Computed values

Task: estimate the DFT-PBEsol result for rhombohedral Mn3Cr5Fe3Si5 in R3m (remark: doubtful).
Answer: spin polarization near E_F 43.27 % and maximum local spin moment 2.064 Bohr magnetons

Task: estimate the MS0 result for trigonal Cs2NaVI6 in P-3m1 (applied [1-100]–[0001] shear of +3%).
Answer: spin polarization near E_F 99.97 % and maximum local spin moment 2.016 Bohr magnetons

Task: estimate the DFT-PBEsol result for Ba2DyBiO6 in Fm-3m (at 8 GPa).
Answer: spin polarization near E_F -98.16 % and maximum local spin moment 4.893 Bohr magnetons

Q: What does mBEEF give for tetragonal MnCo2Al in P4_2/mmc?
A: The spin polarization near E_F is 37.59 % and the maximum local spin moment is 3.185 Bohr magnetons.

Q: What does DFT-PBEsol give for Tb2O3 in P-3m1 (-1% biaxial strain in the (0001) plane)?
A: The spin polarization near E_F is -100 %, the maximum local spin moment is 5.812 Bohr magnetons and the mean biaxial stress (tension positive) is -3.022 GPa.

Q: What does DFT-PBEsol give for tetragonal Ce2MoO6 in I-42m?
A: The spin polarization near E_F is 94.54 % and the maximum local spin moment is 0.773 Bohr magnetons.

Q: What does LAK give for cubic ZrCuF6?
A: The spin polarization near E_F is -100 % and the maximum local spin moment is 0.830 Bohr magnetons.

Q: What does DFT (LDA) give for hexagonal MnTe in P6_3/mmc (remark: not the ground state)?
A: The spin polarization near E_F is -22.91 %, the isotropic shear modulus μ (Hill approximation) is 32.63 GPa, the polycrystalline Young's modulus (Hill) is 80.83 GPa, the C11 is 96.14 GPa, the C12 is 38.32 GPa and the C13 is 32.84 GPa.
In experiments on MnTe (F-43m), the Young's modulus is 34 GPa (film, nanoindentation on the).

Q: What does DFT-PBEsol give for monoclinic Fe3Au8 in C2/m (FM spin arrangement)?
A: The spin polarization near E_F is -66.65 % and the maximum local spin moment is 3.143 Bohr magnetons.

Q: What does DFT-PBEsol give for U2Rh2Sn in P4/mbm (+3% biaxial strain in the (001) plane)?
A: The spin polarization near E_F is 60.97 %, the maximum local spin moment is 1.140 Bohr magnetons, the strain-induced change in total energy is 15.67 meV/atom and the mean biaxial stress (tension positive) is 4.262 GPa.
Experimentally, unstrained U2Rh2Sn (P4/mbm) has an ordered moment of 0.5 μB (single crystal, for U, single-crystal neutron diffraction).

Task: estimate the DFT-PBEsol result for rhombohedral Ni2Cu4Al in R3m (-0.8% (0001) biaxial strain) (remark: doubtful).
Answer: spin polarization near E_F -21.74 %